Computed values

* tetragonal O₂Zr: GW (G₀W₀@LDA) calculated lowest direct bandgap 5.897 eV [lab value: O2Zr (tetragonal, P42/nmc): smallest direct gap 5.87 eV (film, nanostructure, 5 nm layers in Al2O3 nanolaminate, Al2O3 absorption subtracted, optical transmission and reflection)]
* stishovite (O₂Si) (P4₂/mnm, No. 136), ε_[110] = +3%, uniaxial: PBE0@PBE calculated lowest direct bandgap 7.955 eV [lab value: unstrained O2Si (P42/mnm): optical gap 8.75 eV (single crystal, 290 K, optical absorption threshold)]
* ordered W₀.₅Mo₀.₅O₃ (Pmn2₁, No. 31), (010) plane strained biaxially by -1%: rev-vdW-DF2 calculated lowest direct bandgap 1.992 eV
* AsMgNa (P4/nmm, No. 129): revPBE+D3(BJ) calculated lowest direct bandgap 1.379 eV